First-principles data

At the r2SCAN+rVV10 level, Cd7In2Te10 [C2] shows a volumetric mass density of 5.74 g cm⁻³, an E_compound − E_competing phases of 5 meV/atom and a cohesive energy of 2.58 eV atom⁻¹. At the GGA-PBE level, the molybdenum iridium boride MoIrB [#189] shows a mean atomic volume of 12.1 Å³ per atom. According to r2SCAN, from the Fermi surface, the yttrium palladium silicide Y3Pd2Si3 [#63] has an average plasma frequency of 2.58 eV. At the r²SCAN level, NaS (sodium disulfide) [#25] shows a magnetic moment of 0.00 μ_B/atom. According to a learned potential, quasi-harmonic to first order, on a structure that the potential relaxed and DFT didn't, the sodium calcium nitride NaCa3N [#194] has an average linear thermal expansion coefficient at room temperature (machine-learning potential) of 17.3 10⁻⁶/K, a MLIP-predicted mean CLTE, 300 K to 1000 K of 18.1 10⁻⁶/K, an average Grüneisen parameter at room temperature from a machine-learning potential of 0.82, an αV KT (300 K, ML potential) of 1.05 MPa/K, an axial thermal expansivity along a at room temperature using a machine-learned force field of 17.7 10⁻⁶/K and a b-axis CTE at room temperature (ML potential) of 17.7 10⁻⁶/K. According to Boltzmann equation in r2SCAN, NaScS2 [R-3m] (temperature: 300) has an orientation-averaged phonon thermal conductivity at room temperature from r²SCAN Boltzmann transport calculations of 6.46 W m⁻¹ K⁻¹, a r2SCAN phonon thermal conductivity κph in the direction of poorest heat conduction at room temperature of 3.27 W m⁻¹ K⁻¹, a κL,max/κL,min (r2SCAN, 300 K) of 2.5, a mean relative phonon linewidth at room temperature (r2SCAN) of 1.4 % and a coherence fraction κC/(κP + κC) at room temperature from r2SCAN BTE calculations of 2 %. According to r2SCAN+rVV10, Be2AlAsSe2 [#44] has an E_form of -0.77 eV atom⁻¹. According to r²SCAN, the scandium chromium silicide Sc2Cr3Si4 [#62] (wavelength: 250, thickness: 10) has a colour coordinate b* of 1, a chroma √(a*² + b*²) of 1, a solar absorptance of a flat surface of 49 %, a visible light transmittance of a film 10 nm thick of 24 %, a width of the spectral range with hyperbolic behavior of 0.00 eV and a difference in %R between polarizations (λ = 250 nm) of 3 points. According to DD-r2SCANH with spin-orbit coupling, the magnesium lead phosphide Mg2PbP2 [#164] has a DD-r²SCANH Eg(min. direct) − Eg(fundamental) of 0.02 eV. At the PBE0 level, V2O5 (vanadium pentoxide) [#59] shows a calculated minimum direct energy gap of 4.83 eV and a volumetric mass density of 3.13 g cm⁻³. As measured, V2O5 (Pmmn) has a smallest direct gap of 2.3 eV (powder, diffuse reflectance) and a density of 3.36 g/cm³ (orthorhombic). At the r2SCAN, for the best-conducting or the mean polarisation level, the mercury tungsten fluoride Hg3WF6 [#162] shows an energy of the first plasmon for the polarisation of highest conductivity or averaged over polarisations of 4.41 eV. At the r2SCAN+rVV10, averaged at 300 K level, K4BaP2Se [#140] shows a ⟨mh*⟩ of 0.56 mₑ.